DFT results

According to DFT (PBEsol), Ca2ZrTiO6 (P4/mmm) has a D_calc of 4.148 g/cm³, a ⟨dNN⟩ of 2.103 Å, a cell length a of 3.992 Å, a unit cell dimension c of 7.918 Å and a mean bond length between the Ca site and its 12 nearest neighbours of 2.817 Å.

According to DFT (PBE), TiCo₂Al (P4/mmm, No. 123) has a D_calc of 6.386 g/cm³, a ⟨dNN⟩ of 2.533 Å, a cell length a of 2.951 Å, a unit cell dimension c of 5.754 Å and a mean bond length between the Ti site and its 12 nearest neighbours of 2.659 Å.

At the DFT (PBEsol) level, Sn₂SbI (P3m1, No. 156) shows a D_calc of 5.390 g/cm³, a ⟨dNN⟩ of 3.052 Å, a cell length a of 4.390 Å, a unit cell dimension c of 8.971 Å and an average Sn-site bond length (first coordination sphere) of 3.080 Å.

In experiments on Li2AuSb (F-43m), a = 6.442 Å (fcc, 16 atoms per cell, X-ray diffraction). According to DFT (PBEsol), Li2AuSb (F-43m) has a D_calc of 8.018 g/cm³, a ⟨dNN⟩ of 2.818 Å, a cell length a of 6.507 Å and a mean bond length between the Au site and its 8 nearest neighbours of 2.818 Å.

At the DFT-LDA level, AlGa3As4 (Cc) shows a D_calc of 4.981 g/cm³, a ⟨dNN⟩ of 2.435 Å, a cell length a of 7.939 Å, a cell length b of 13.76 Å, a unit cell dimension c of 7.653 Å and a conventional unit cell angle β of 121.2 degrees.

At the DFT (PBEsol) level, Hf₂SiN₃ (C2/m, No. 12) shows a D_calc of 11.48 g/cm³, a ⟨dNN⟩ of 2.043 Å, a cell length a of 13.35 Å, a cell length b of 2.942 Å, a unit cell dimension c of 6.401 Å and a conventional unit cell angle β of 100.4 degrees.

At the DFT (PBEsol) level, Pb₂SnTiO₆ (P4mm, No. 99) shows a D_calc of 8.540 g/cm³, a ⟨dNN⟩ of 2.047 Å, a cell length a of 5.614 Å, a unit cell dimension c of 4.176 Å and a shortest interatomic distance involving Pb of 2.536 Å.

Experimentally, KNbO3 (Pm-3m) has a density of 4.634 g/cm³ (cubic perovskite, calculated from crystal structure) and a = 4.021 Å (cubic perovskite, high-temperature cubic phase). According to r2SCAN meta-GGA, KNbO3 (Pm-3m) has a D_calc of 4.682 g/cm³, a ⟨dNN⟩ of 2.164 Å, a cell length a of 3.997 Å and a mean bond length between the K site and its 12 nearest neighbours of 2.826 Å.

Measurements on GeS (amorphous) find a density of 3.31 g/cm³ (freshly precipitated powder). At the rev-vdW-DF2 level, germanium monosulfide (GeS) (P6₃mc, No. 186) shows a D_calc of 3.894 g/cm³, a ⟨dNN⟩ of 2.476 Å, a cell length a of 3.591 Å, a unit cell dimension c of 7.994 Å and a mean bond length between the Ge site and its 6 nearest neighbours of 2.918 Å.

According to DFT (PBE), Mg₂Hg₃Zn₃S₈ (P3m1, No. 156) has a D_calc of 4.898 g/cm³, a ⟨dNN⟩ of 2.440 Å, a cell length a of 4.032 Å, a unit cell dimension c of 26.55 Å and a mean bond length between the Mg site and its 4 nearest neighbours of 2.460 Å.

At the DFT (PBEsol) level, Zr₂FePt₃ (R-3m, No. 166) shows a D_calc of 13.93 g/cm³, a ⟨dNN⟩ of 2.677 Å, a cell length a of 5.272 Å, a unit cell dimension c of 12.24 Å and a mean bond length between the Zr site and its 16 nearest neighbours of 3.071 Å.

Measurements on IrSi (Pnma) find a density of 13.1 g/cm³. According to DFT (PBEsol), iridium monosilicide (IrSi) (Pm-3m, No. 221) has a D_calc of 13.82 g/cm³, a ⟨dNN⟩ of 2.581 Å, a cell length a of 2.980 Å and a mean bond length between the Ir site and its 8 nearest neighbours of 2.581 Å.

According to DFT (PBE), PdNi (P-6m2) (spins alternating (10-10) planes) has a D_calc of 10.23 g/cm³ and a ⟨dNN⟩ of 2.627 Å.

According to DFT (PBE), KMo₂S₆ (Fd-3m, No. 227) has a D_calc of 2.814 g/cm³, a ⟨dNN⟩ of 2.541 Å, a cell length a of 12.60 Å and a mean bond length between the Mo site and its 6 nearest neighbours of 2.369 Å.

At the DFT (PBEsol) level, Hf₃V₂Al₃ (P6₃/mcm, No. 193) shows a D_calc of 8.759 g/cm³, a ⟨dNN⟩ of 2.684 Å, a cell length a of 7.860 Å, a unit cell dimension c of 5.090 Å and a mean bond length between the V site and its 8 nearest neighbours of 2.658 Å.

At the DFT (PBEsol) level, ordered In₀.₆₂₅Sc₀.₃₇₅N (Cmm2, No. 35) shows a D_calc of 5.679 g/cm³, a ⟨dNN⟩ of 2.121 Å, a cell length a of 6.995 Å, a cell length b of 7.000 Å, a unit cell dimension c of 9.804 Å and a mean bond length between the Sc site and its 4 nearest neighbours of 2.095 Å.

Experiment gives unstrained BaTiO3 (cubic, Pm-3m) a density of 6.02 g/cm³. At the r2SCAN meta-GGA level, cubic BaTiO3 (Pm-3m) (+1.6% biaxial strain in the (001) plane) shows a D_calc of 5.953 g/cm³, a ⟨dNN⟩ of 2.168 Å, a shortest Ba nearest-neighbour distance of 2.832 Å, a longest Ba bond length in the first coordination shell of 2.869 Å and a perpendicular strain ε⊥ along the (001) normal of -1.098 %.

Experimentally, Ag (Fm-3m) has a density of 10.49 g/cm³ (at STP). At the r2SCAN meta-GGA level, Ag (Im-3m) shows a D_calc of 10.27 g/cm³, a ⟨dNN⟩ of 2.830 Å, a cell length a of 3.268 Å and a shortest interatomic distance involving Ag of 2.830 Å.

According to DFT-LDA, ordered W₀.₅Mo₀.₅N (Pmma, No. 51) (remark: doubtful: the cells may differ in a second way, such as a distortion that only some of them made, so their differences needn't come from the stated change) has a D_calc of 13.10 g/cm³ and a ⟨dNN⟩ of 2.152 Å.

At the DFT (PBE) level, ordered FeSe₀.₅Te₀.₅ (P3m1, No. 156) shows a D_calc of 7.082 g/cm³, a ⟨dNN⟩ of 2.613 Å, a cell length a of 3.770 Å, a unit cell dimension c of 6.064 Å and a mean bond length between the Fe site and its 7 nearest neighbours of 2.667 Å.

According to DFT (PBE), VWC2 (P-6m2) has a D_calc of 9.352 g/cm³, a ⟨dNN⟩ of 2.053 Å, a cell length a of 3.556 Å, a unit cell dimension c of 4.196 Å and a mean bond length between the W site and its 5 nearest neighbours of 2.071 Å.

In the lab, Zn (distorted hcp, P63/mmc) shows a density of 7.14 g/cm³ (298 K). According to DFT (PBEsol), zinc (Zn) (R-3m, No. 166) has a D_calc of 7.667 g/cm³, a ⟨dNN⟩ of 2.678 Å, a cell length a of 2.755 Å, a unit cell dimension c of 6.462 Å and a mean bond length between the Zn site and its 12 nearest neighbours of 2.716 Å.

At the PBE+D3(BJ) level, rock-salt GeC (Fm-3m) shows a D_calc of 6.870 g/cm³, a ⟨dNN⟩ of 2.171 Å, a cell length a of 4.342 Å and a shortest interatomic distance involving Ge of 2.171 Å.

According to DFT-LDA, Ga4Sb3As (Pmm2) has a D_calc of 5.667 g/cm³, a ⟨dNN⟩ of 2.532 Å, a cell length a of 4.215 Å, a cell length b of 8.437 Å, a unit cell dimension c of 5.926 Å and a mean bond length between the Sb site and its 4 nearest neighbours of 2.614 Å.

In the lab, FeSe (P4/nmm) shows a density of 6.7 g/cm³ (300 K). At the DFT (PBE) level, iron selenide (FeSe) (Fm-3m, No. 225) (remark: not the ground state) shows a D_calc of 6.534 g/cm³, a ⟨dNN⟩ of 2.578 Å, a cell length a of 5.156 Å and a shortest interatomic distance involving Fe of 2.578 Å.

At the DFT (PBE) level, ScNaF₄ (R-3m, No. 166) shows a D_calc of 3.145 g/cm³, a ⟨dNN⟩ of 2.151 Å, a cell length a of 3.775 Å and a mean bond length between the Na site and its 8 nearest neighbours of 2.475 Å.

In the lab, LiPS3 (C2/m) shows a = 11.116, b = 7.007, c = 6.525 Å (powder diffraction, on the paper's own axes). According to DFT (PBE), LiPS₃ (C2/m, No. 12) has a D_calc of 2.013 g/cm³, a ⟨dNN⟩ of 2.148 Å, a cell length a of 11.32 Å, a cell length b of 7.182 Å, a unit cell dimension c of 6.748 Å and a conventional unit cell angle β of 126.2 degrees.

At the DFT (PBE) level, Pb₃SiO (Pm-3m, No. 221) shows a D_calc of 8.862 g/cm³, a ⟨dNN⟩ of 2.705 Å, a cell length a of 4.996 Å and a mean bond length between the Pb site and its 2 nearest neighbours of 2.498 Å.

At the DFT (PBEsol) level, YScN₂ (P2/m, No. 10) shows a D_calc of 5.234 g/cm³ and a ⟨dNN⟩ of 2.337 Å.

According to r2SCAN+D3(BJ), ZrSnSe₄ (P-3m1, No. 164) has a D_calc of 5.620 g/cm³, a ⟨dNN⟩ of 2.700 Å, a cell length a of 3.805 Å, a unit cell dimension c of 12.39 Å and a mean bond length between the Se site and its 3 nearest neighbours of 2.700 Å.

According to DFT (PBEsol), PtRhNiAl₃ (P3m1, No. 156) has a D_calc of 9.207 g/cm³, a ⟨dNN⟩ of 2.528 Å, a cell length a of 4.197 Å, a unit cell dimension c of 5.175 Å and a mean bond length between the Pt site and its 14 nearest neighbours of 2.759 Å.

According to DFT (PBE), PdCo₃GeSi (Pmma, No. 51) has a D_calc of 8.558 g/cm³, a ⟨dNN⟩ of 2.375 Å, a cell length a of 4.954 Å, a cell length b of 3.705 Å, a unit cell dimension c of 8.118 Å and an average Co-site bond length (first coordination sphere) of 2.595 Å.